Simulation summary

[GGA-PBEsol] Ni₄Co₃Fe₂Mn (Pmm2, No. 25) (remark: doubtful): ν_VRH = 0.269, polycrystalline longitudinal sound velocity = 6.425 km s⁻¹, transverse elastic wave velocity in the polycrystal = 3.614 km s⁻¹, elastic Debye temperature θ_D = 546.6 K
[r²SCAN+SOC] (001) Sc₂SbSe surface (Pnma, No. 62), 6.7 Å film: electronic density of states near the Fermi level (within about 0.2 eV) = 1.188 states/eV per atom
[AM05] Ga₃PtNb₂ (P6₃/mmc, No. 194), neutral missing Nb atom (v(Nb)), 36-atom cell: electronic density of states near the Fermi level (within about 0.4 eV) = 0.448 states/eV per atom
[vdW-DF2] In₅N₂PAs₂ (Imm2, No. 44), neutral missing In atom (v(In)) (next to 2 As and 2 P), 30-atom cell, from the pure elements (remark: doubtful: it includes the strain energy of another functional's geometry): E_f = 0.90 eV
[r²SCAN+D3(BJ)] Al2B4N5P (R3), sheet, 1 layer (remark: doubtful): conduction band minimum below the vacuum level = 3.45 eV
[HSE] Pd3Se8 (R-3), Ni substituting for Pd, 1 in 9: electronic density of states near the Fermi level (within about 0.4 eV) = 0.449 states/eV per atom
[GGA-PBEsol] SnNi₂Ce₂ (Immm, No. 71): formation enthalpy = -0.47 eV per atom
[HSE12s] MgSc2Ni (P4/mmm), (110) surface, 9.0 Å film: electronic density of states near the Fermi level (within about 0.2 eV) = 0.772 states/eV per atom
[SCAN] AlCu₄Hf (F4̄3m, No. 216), Au substituting for Cu (Au(Cu)), 1 in 16: electronic density of states near the Fermi level (within about 0.4 eV) = 0.408 states/eV per atom
[GGA-PBEsol] Ga₂S₂Te (I4₁md, No. 109), Pd substituting for Ga (Pd(Ga)), 1 in 12 (remark: doubtful): total magnetization of the cell = 0.333 Bohr magnetons, largest local magnetic moment (spin contribution) = 0.135 Bohr magnetons
[GGA-PBEsol] WHf₂Cr₂C₅ (R3̄m, No. 166), vanadium substituting for W, 1 in 4: electronic density of states near the Fermi level (within about 0.4 eV) = 0.463 states/eV per atom, spin polarization near the Fermi level = 17.76 %, total magnetization of the cell = 4.022 Bohr magnetons, largest local magnetic moment (spin contribution) = 1.293 Bohr magnetons
[r²SCAN] LaTaO4 (Cmc21): average volume per atom = 13.7 Å³ per atom; vs observed: volume = 13.63 Å³/atom (diffraction)
[vdW-DF-cx] Zn₂Rh₂Mg, (100) film, about 14 Å thick (on the ordered crystal's own axes), with Cd for the outermost Zn: work function Φ = 3.86 eV
[GGA-PBEsol] Al₄GaInP₂Sb₄ (Cm, No. 8): formation enthalpy = -0.20 eV per atom
[optB88-vdW] (100) Zn₃Pd surface (I4/mmm, No. 139), 9.2 Å film: work function Φ = 4.66 eV
[GGA-PBEsol] In₅Ag₄ (C2/m, No. 12), Zn substituting for In (Zn(In)) (10-fold site), 1 in 15: electronic density of states near the Fermi level (within about 0.4 eV) = 0.306 states/eV per atom
[r²SCAN] VCo (Pm3̄m, No. 221), Al substituting for Co (Al(Co)), 1 in 16: a = 2.900 Å, average distance from the dopant site to its 8 nearest neighbors = 2.585 Å, ΔV_atom/V_atom = 1.125 %
[HSE] VIrCuGa (F-43m), (110) surface, 18.9 Å film (remark: doubtful: it includes the strain energy of another functional's geometry): specific surface energy = 1.99 J/m^2
[r²SCAN] Zn₄PdBa₂Ge₃ (C222, No. 21), In substituting for Zn (In(Zn)) (site 1 of 3), 1 in 12 (remark: doubtful: it includes the strain energy of another functional's geometry): ΔE_sub = 0.08 eV
[r²SCAN] (100) Al₂ZnSc₂ surface (P4/mbm, No. 127), 9.8 Å film: specific surface energy = 1.55 J/m^2
[DFT-LDA] In₅Ag₂Ca (Immm, No. 71), Li substituting for Ag (Li(Ag)), 1 in 6 (remark: doubtful: it includes the strain energy of another functional's geometry): ΔE_sub = -0.34 eV
[r²SCAN+D3(BJ)] (110) YK₂O₆I surface (Fm3̄m, No. 225), 8.7 Å film: specific surface energy = 1.51 J/m^2
[GGA-PBEsol] Pd₃Rh (Pm3̄m, No. 221), neutral Pd-on-Rh antisite defect (Pd(Rh)), 32-atom cell, Pd-rich: E_f = 0.01 eV
[HSE] Zn₆IrBa₂ (P3̄m1, No. 164): computed VBM–CBM gap = 0.00 eV